Computed values

rhombohedral Al2GaInO6 (space group R3, no. 146), Va_{In}^0, 40 atoms per supercell, pure elements as reference
functional: PBE
defect formation energy: 7.49 eV

half-Heusler lithium zinc phosphide, Ga_{Zn}, 25% Ga substitution
functional: PBEsol
remark: doubtful
volume change per atom: 4.110 %

orthorhombic WHfO4(010) slab (space group Cmmm, no. 65), t_film = 10.4 Å
functional: PBEsol
electron work function: 3.43 eV

tetragonal GaNi6Si (space group P4/mmm, no. 123), Co_{Ni} (next to 4 Ga and 8 Ni), substitution level 1/24
functional: PBEsol
total magnetization of the cell: 4.761 μB
largest single-site spin moment (m_max): 1.164 μB

orthorhombic Ti2SiGe (space group Pmn2_1, no. 31)
functional: BLYP
E_form: -0.47 eV/atom

zinc-blende indium monophosphide
functional: LDA
cell volume per atom: 24.9 Å3/atom
measured: volume 25.03 Å³/atom (diffraction)

trigonal Ga3InSe2S2 (space group P3m1, no. 156), Pb_{In}, substitution level 1/4
functional: LDA
remark: doubtful: it includes the strain energy of another functional's geometry
energy of substitution: 1.66 eV

orthorhombic VMnO4(100) slab (space group Pmn2_1, no. 31), t_film = 8.6 Å
functional: PBE
CBM depth below vacuum: 5.46 eV

R8 elemental tin
functional: PBEsol
cell volume per atom: 30.2 Å3/atom
measured: Sn (I41/amd): volume 27.05 Å³/atom (diffraction)

AlPt, thin (110)-oriented layer, around 13 Å in thickness
functional: PBE+rVV10L
electron work function: 4.83 eV

hexagonal SbTaS2Se2 (space group P-6m2, no. 187)
functional: r2SCAN+rVV10
density of electronic states g(E) within roughly 0.4 eV on either side of the Fermi level: 0.516 states/eV per atom

InGaSe2 (space group P63mc)
functional: PBE+D3
directionally averaged hole effective mass (harmonic mean): 0.139 m_0

orthorhombic Al3Ni2Pt (space group Cmmm, no. 65)
functional: rev-vdW-DF2
density of electronic states g(E) within roughly 0.2 eV on either side of the Fermi level: 0.384 states/eV per atom

tetragonal Cd2TeSe (space group P-4m2, no. 115)
functional: PBE+D3
calculated width of the largest electronic gap close to EF: 0.453 eV
calculated energy separation between the highest filled and lowest empty states: 0.453 eV

rhombohedral K2ClI(11-20) slab (space group R-3m, no. 166), t_film = 9.1 Å
functional: LDA
ionization potential: 5.54 eV

hexagonal Al3Ga3Pt4La2 (space group P6/mmm, no. 191)
functional: PBEsol
E_form: -0.92 eV/atom